Simulation summary

Compound & Space group & System & Functional & Volume [Å³ per atom] & lab value \\
\hline
Ge2 S6 Sn1 & No. 43 & - & PBE & 31 & - \\
Heusler Ni$_{2}$MnGe & No. 225 & - & r²SCAN & 12 & - \\
chalcopyrite silver indium telluride & - & - & HSE06+D3 & 32 & volume = 33.02 Å³/atom (diffraction) \\
lithium strontium zirconium fluoride LiSrZr$_{2}$F$_{11}$ & No. 8 & - & r²SCAN & 15 & - \\
lanthanum iron nitride LaFeN$_{2}$ & No. 122 & - & r²SCAN & 14 & - \\
NaPdTl intermetallic & No. 47 & nonmagnetic calculation & r²SCAN & 24 & - \\
Cu1 Ga1 Ge1 S4 & No. 82 & - & r²SCAN & 20 & - \\
Cs2Fe2O3Se & P-6m2 & - & r²SCAN & 24 & - \\
cobalt aluminum oxide CoAlO$_{3}$ & No. 148 & - & r²SCAN+U & 9 & - \\
silver aluminum tin sulfide AgAlSnS$_{4}$ & No. 74 & - & r²SCAN & 21 & - \\
Ba1 N1 Nd1 O1 & No. 14 & - & PBE & 22 & - \\
α-uranium trioxide & No. 164 & - & r²SCAN+rVV10 & 13 & UO3 (Pm-3m): volume = 18.06 Å³/atom (diffraction) \\
LuHf4N5 & R-3m & - & r²SCAN & 12 & - \\
Co1 Sb1 Te1 & No. 31 & - & r²SCAN+rVV10 & 21 & - \\
LuZn$_{5}$ intermetallic & No. 191 & - & r²SCAN & 16 & - \\
lithium bismuth oxide Li$_{11}$BiO$_{8}$ & No. 12 & - & r²SCAN & 9 & - \\
Ga1 Mn1 O6 Sb2 & No. 2 & - & r²SCAN+rVV10 & 15 & - \\
molybdenum platinum boride Mo$_{5}$PtB$_{2}$ & No. 140 & - & PBE & 13 & - \\
magnesium polonide (MgPo) & No. 216 & - & r²SCAN+rVV10 & 36 & - \\
MgPt$_{2}$Cu intermetallic & No. 225 & - & PBE & 15 & - \\
K2V4F13 & I4/mmm & - & r²SCAN & 13 & - \\
Ba2ZnI4F2 & P-4m2 & - & r²SCAN & 34 & - \\
As1 K1 S1 Se1 & No. 8 & - & r²SCAN & 29 & - \\
lanthanum lutetium nickel oxide La$_{2}$Lu$_{2}$Ni$_{3}$O$_{9}$ & No. 12 & - & r²SCAN & 12 & - \\